Simulation summary

[PBE] AgAl (P6̄m2), under uniaxial strain of +1.6% in the [0001] direction: mean atomic volume = 17.0 A^3/atom; vs measured: unstrained AgAl (R-3m): volume 17.18 Å³/atom (diffraction)
[MACE-MPA-0 (machine-learned potential)] LiMgBO3 (C2/c): mean atomic volume = 9.5 A^3/atom
[PBE] HfVN₂ (P6̄m2): mean atomic volume = 10.2 A^3/atom
[MACE-MPA-0 (machine-learned potential)] cuprite (dicopper oxide), -1.2% equibiaxial strain in (110): mean atomic volume = 13.1 A^3/atom; vs measured: unstrained Cu2O (Pn-3m): volume 12.96 Å³/atom (diffraction)
[optB88-vdW] hexagonal-diamond germanium (P6₃/mmc), under 1.5 GPa: mean atomic volume = 23.8 A^3/atom; vs measured: Ge (Fd-3m) at ambient pressure: volume 22.64 Å³/atom (298 K, diffraction)
[MACE-MPA-0+D3(BJ) (machine-learned potential)] YLuSi₂O₇ (C2): mean atomic volume = 12.8 A^3/atom
[PET-OMAD-S (machine-learned potential)] V₂Se₅ (I4/mmm): mean atomic volume = 33.2 A^3/atom
[PET-MAD-S 1.6 (machine-learned potential)] Sr₂ZrTiO₆ (I4/m), under uniaxial strain of +1% in the [001] direction: mean atomic volume = 12.9 A^3/atom
[MACE-MPA-0+D3(BJ) (machine-learned potential)] Li₂BaTa₂O₇ (I4/mmm): mean atomic volume = 12.3 A^3/atom
[PBE] Pb₂TiSnO₆ (Fm3̄m), under uniaxial strain of +2% in the [001] direction: mean atomic volume = 13.4 A^3/atom
[vdW-DF-cx] Na₂Au₄CdS₄ (Ibam): mean atomic volume = 21.8 A^3/atom
[PBEsol] Ru₃Rh (R3̄m): mean atomic volume = 13.4 A^3/atom
[PBE] Ni2Ge (Pnma): mean atomic volume = 12.0 A^3/atom
[PET-MAD-S 1.6 (machine-learned potential)] Mg₂Hg₂Se₃Te (P3m1): mean atomic volume = 29.7 A^3/atom
[LDA] Sc₂YN₃ (Immm): mean atomic volume = 12.0 A^3/atom
[RPBE] Sr₂HfTiO₆ (P4/mmm), +3% equibiaxial strain in (001): mean atomic volume = 14.1 A^3/atom